Calculated properties

crystal & space group & system & measured & theory & remark & result \\
\hline
tetragonal BaMgPt$_{2}$Al & I-4m2, #119 & - & - & GGA-PBEsol & - & mean atomic volume 21 Å^3/atom \\
CdSiPAs & Cc & (010) surface, 12.2 Å film & - & SCAN+rVV10 & doubtful: it includes the strain energy of another functional's geometry & surface energy 0.8 J/m^2 \\
cubic MgAuIn & F-43m, #216 & $\mathrm{Cd_{In}}$ defect, substitution level 1/16 & - & r²SCAN & doubtful & ΔE$_{sub}$ 0.3 eV \\
monoclinic RhAuGa$_{3}$ & C2/m, #12 & (1 1 0) surface plane, slab thickness = 13.1 Å & - & HISS & doubtful: it includes the strain energy of another functional's geometry & surface energy 0.9 J/m^2 \\
rhombohedral Ba$_{4}$Zn$_{2}$In & R-3m, #166 & (11-20) surface plane, slab thickness = 8.6 Å & - & r²SCAN & - & vacuum work function 2.5 eV \\
cubic Cs$_{2}$GeF$_{6}$ & Fm-3m, #225 & - & - & optB88-vdW & - & computed largest energy gap near the Fermi level 6.496 eV; computed occupied-unoccupied gap 6.496 eV \\
monoclinic Al$_{5}$S$_{6}$ & C2/m, #12 & - & - & LAK & - & density of electronic states g(E) within roughly 0.4 eV on either side of the Fermi level 0.224 states/eV per atom \\
tetragonal Ba$_{2}$Ga$_{3}$Al$_{4}$Ge & P-4m2, #115 & neutral $\mathrm{V_{Ga}}$ defect (4-fold site), 40-atom supercell & - & GGA-PBEsol & - & density of electronic states g(E) within roughly 0.4 eV on either side of the Fermi level 0.300 states/eV per atom \\
hexagonal Zr$_{10}$In$_{3}$Bi$_{3}$ & P-62m, #189 & neutral $\mathrm{Zr_{Bi}}$ defect, 32-atom supercell & - & HSE & - & density of electronic states g(E) within roughly 0.4 eV on either side of the Fermi level 0.536 states/eV per atom \\
tetragonal CaPtCuGa$_{2}$ & P4/nmm, #129 & (1 0 0) surface plane, slab thickness = 4.3 Å & - & r2SCAN+SOC & doubtful: it includes the strain energy of another functional's geometry & surface energy 1.1 J/m^2 \\
monoclinic Rb$_{2}$HOBr & P2$_{1}$/m, #11 & (1 0 0) surface plane, slab thickness = 13.1 Å & - & HISS & - & computed energy gap 5.3 eV \\
sellaite (MgF$_{2}$) & - & - & volume 10.87 Å³/atom (diffraction) & GGA-PBEsol & - & mean atomic volume 11 Å^3/atom \\
CuAu-type NiPt & - & $\mathrm{Ag_{Ni}}$ defect, 12.5% Ag substitution & - & DFT-LDA & - & density of electronic states g(E) within roughly 0.4 eV on either side of the Fermi level 1.616 states/eV per atom; electron spin polarization in an energy window around E$_{F}$ -25.38 %; total spin moment m$_{s}$ of the cell 6.213 Bohr magnetons; maximum site-projected spin moment 0.642 Bohr magnetons \\
Ba2CaSeO6 & Fm-3m & (110) surface, 11.5 Å film & - & HISS+SOC & - & IP 6.6 eV \\
monoclinic In$_{3}$Ga$_{3}$N$_{2}$As$_{4}$ & Cm, #8 & neutral $\mathrm{V_{As}}$ defect (site 1 of 3), 36-atom supercell, elemental reference states & - & MS-B86bl & doubtful: it includes the strain energy of another functional's geometry & formation enthalpy 1.9 eV \\
cubic TaRuFeAl & F-43m, #216 & neutral $\mathrm{Al_{Fe}}$ defect, 32-atom supercell, elemental reference states & - & GGA-PBEsol & doubtful & formation enthalpy 1.3 eV \\
monoclinic HfSSe & P2$_{1}$/m, #11 & sheet, 2-layer stack & - & rev-vdW-DF2 & - & IP 5.9 eV \\
orthorhombic Ti$_{3}$WSi$_{4}$ & Pmmm, #47 & - & - & MACE-MPA-0 (machine-learned potential) & - & mean atomic volume 15 Å^3/atom \\
MgLaRu & P31m & Au substituting for Ru (next to 3 La and 6 Mg), 1 in 9 & - & HSE & - & density of electronic states g(E) within roughly 0.4 eV on either side of the Fermi level 0.416 states/eV per atom \\
trigonal BaIrAlO$_{6}$ & P312, #149 & neutral $\mathrm{Ar_{i}}$ defect, 54-atom supercell, elemental reference states & - & vdW-DF3-opt1 & doubtful: it includes the strain energy of another functional's geometry & formation enthalpy 1.6 eV \\
trigonal Hf$_{2}$Zr$_{2}$TaS$_{10}$ & P-3m1, #164 & neutral $\mathrm{V_{Zr}}$ defect, 45-atom supercell & - & r2SCAN+D3(BJ) & - & average outward displacement of the defect's nearest neighbors -0.050 Å; largest displacement of a host atom 0.171 Å \\
monoclinic SrCa$_{2}$Cu$_{9}$ & C2/m, #12 & (1 0 0) surface plane, slab thickness = 4.2 Å & - & HISS & doubtful: the k-mesh, or the interpolation on it, may be too coarse & density of electronic states g(E) within roughly 0.2 eV on either side of the Fermi level 0.239 states/eV per atom \\
Mo5Al3 & I4/mcm & - & - & EAM (force field) & - & mean atomic volume 16 Å^3/atom \\
trigonal HfPtAl & P31m, #157 & neutral $\mathrm{V_{Pt}}$ defect (next to 6 Al and 3 Hf), 27-atom supercell, elemental reference states & - & r²SCAN & - & formation enthalpy 3.7 eV \\
monoclinic InHf$_{2}$Zr$_{3}$N$_{4}$ & C2/m, #12 & - & - & BEEF-vdW & - & computed energy gap 0.0 eV \\
cubic Mg$_{4}$Bi$_{3}$ & I-43d, #220 & $\mathrm{Ag_{Mg}}$ defect, 12.5% Ag substitution & - & BLYP & - & density of electronic states g(E) within roughly 0.4 eV on either side of the Fermi level 0.521 states/eV per atom \\
rhombohedral NaMnCl$_{3}$ & R-3, #148 & (10-11) surface plane, slab thickness = 10.8 Å & - & GGA-PBEsol & - & computed energy gap 1.8 eV \\
orthorhombic Cu$_{3}$ZnAl$_{2}$ & Imma, #74 & (0 0 1) surface plane, slab thickness = 6.3 Å & - & r²SCAN & - & surface energy 1.1 J/m^2 \\
Rb2Cu2HfTe4 & C222 & Sb substituting for Te, 1 in 16 & - & HSE & - & computed largest energy gap near the Fermi level 1.074 eV; computed occupied-unoccupied gap 0.732 eV; total spin moment m$_{s}$ of the cell 1 Bohr magnetons; maximum site-projected spin moment 0.262 Bohr magnetons \\
orthorhombic TaV$_{2}$Si$_{6}$ & C222, #21 & (0 0 1) surface plane, slab thickness = 12.8 Å & - & GGA-PBEsol & - & density of electronic states g(E) within roughly 0.2 eV on either side of the Fermi level 0.609 states/eV per atom \\
tetragonal Ba$_{2}$Ir$_{2}$SnSi & P4mm, #99 & neutral $\mathrm{V_{Ba}}$ defect (next to 4 Ir and 4 Sn), 24-atom supercell, elemental reference states & - & HSE & doubtful: it includes the strain energy of another functional's geometry & formation enthalpy 1.2 eV \\
Mn2NiAl3 & P4/mmm & - & - & PBEsol+DMFT & - & max. long-lived d moment (PM state) 2.506 Bohr magnetons; largest instantaneous d-electron local moment 2.929 Bohr magnetons \\